DFT results

Within GGA-PBEsol, Au4BN2Cl [P4/mmm] is found to have a frequency of the lowest Γ-point optical mode (negative values denote imaginary frequencies) of -44.74 1/cm. AlInAsSb [Pmm2, #25] (+1% biaxial strain in the (001) plane) was studied in PET-MAD-S 1.6 (machine-learned potential), where its frequency of the lowest Γ-point optical mode (negative values denote imaginary frequencies) equals 59.41 1/cm. LiOH [P4/nmm, #129] (-1.6% uniaxial strain along [110]) was studied in PBE+D3(BJ), where its frequency of the lowest Γ-point optical mode (negative values denote imaginary frequencies) equals 286.8 1/cm, its direction-averaged optical dielectric constant equals 2.374 and its isotropically averaged refractive index n(λ → ∞) equals 1.541. Experiment gives unstrained LiOH (P4/nmm) a refractive index of 1.464 (at 589 nm). HfVMo$_{2}$ intermetallic [P2/m, #10] was studied in SevenNet-l3i5 (machine-learned potential), where its frequency of the lowest Γ-point optical mode (negative values denote imaginary frequencies) equals 96.09 1/cm. TaWC2 [P4/mmm] was studied in GGA-PBEsol, where its frequency of the lowest Γ-point optical mode (negative values denote imaginary frequencies) equals 115.9 1/cm. Within GGA-PBE, potassium indium bromide (KInBr$_{2}$) [P-3m1, #164] is found to have a frequency of the lowest Γ-point optical mode (negative values denote imaginary frequencies) of 28.15 1/cm. Cd$_{3}$HgS$_{3}$Te [Cm, #8] was studied in Stillinger-Weber (force field), where its frequency of the lowest Γ-point optical mode (negative values denote imaginary frequencies) equals 59.84 1/cm. magnesium tin nitride (MgSnN$_{2}$) [P3m1, #156] was studied in revPBE, where its frequency of the lowest Γ-point optical mode (negative values denote imaginary frequencies) equals 130.3 1/cm. L12 MnNi$_{3}$ was studied in DFT-LDA, where its frequency of the lowest Γ-point optical mode (negative values denote imaginary frequencies) equals 224.1 1/cm. Ta2WSi3C6 [P3m1] was studied in PET-OMAD-S (machine-learned potential), where its frequency of the lowest Γ-point optical mode (negative values denote imaginary frequencies) equals 45.76 1/cm. zircon-type ScPO$_{4}$ (+2% biaxial strain in the (001) plane, other dimensions held) was studied in GGA-PBE, where its frequency of the lowest Γ-point optical mode (negative values denote imaginary frequencies) equals 140.4 1/cm, its direction-averaged optical dielectric constant equals 3.776, its isotropically averaged refractive index n(λ → ∞) equals 1.943 and its birefringence Δn (n$_{e}$ − n$_{o}$) equals 0.180. Within PET-OMat-S (machine-learned potential), lutetium indium gallium oxide (LuInGa$_{2}$O$_{6}$) [P-3m1, #164] (-3% biaxial strain in the (0001) plane, other dimensions held) is found to have a frequency of the lowest Γ-point optical mode (negative values denote imaginary frequencies) of 77.05 1/cm. Within PET-OMat-S (machine-learned potential), RhPtCu6 [P-6m2] is found to have a frequency of the lowest Γ-point optical mode (negative values denote imaginary frequencies) of 82.95 1/cm. TiRhAl intermetallic [P3m1, #156] was studied in GGA-PBE, where its frequency of the lowest Γ-point optical mode (negative values denote imaginary frequencies) equals 85.90 1/cm. Ga$_{4}$TeSe$_{2}$S [P3m1, #156] (-2.4% biaxial strain in the (0001) plane) was studied in PBE+D3(BJ), where its frequency of the lowest Γ-point optical mode (negative values denote imaginary frequencies) equals 19.47 1/cm. CuGaOSe [R3m] was studied in MACE-MPA-0 (machine-learned potential), where its frequency of the lowest Γ-point optical mode (negative values denote imaginary frequencies) equals -58.88 1/cm.